formula; space group; system; functional; remark; result; experiment
hexagonal ClCs2HfP; P-6m2, #187; -; hybrid DFT (HSE06); doubtful: the gap is so narrow that the bands may be crossed or inverted; calculated Eg 0.11 eV; -
alpha-tin; -; -; DFT (r2SCAN); -; volume 35.4 Å3/atom; volume = 34.19 Å³/atom (diffraction)
La3FeAl2O9; P4/mmm; -3.6% biaxial strain in the (001) plane, other dimensions held; DFT (PBEsol); -; "mean density of states in a window of roughly ±0.4 eV centred on EF 0.149 states/eV per atom; spin polarization near EF -48.37 %; maximum local spin moment 1.837 Bohr magnetons; energy relative to the unstrained structure 49.94 meV atom⁻¹; average in-plane stress (σxx + σyy)/2 (tensile > 0) -22.41 GPa"; -
orthorhombic Nb2O6PbTa; Amm2, #38; -; DFT (PBE); -; mean density of states in a window of roughly ±0.2 eV centred on EF 0.260 states/eV per atom; -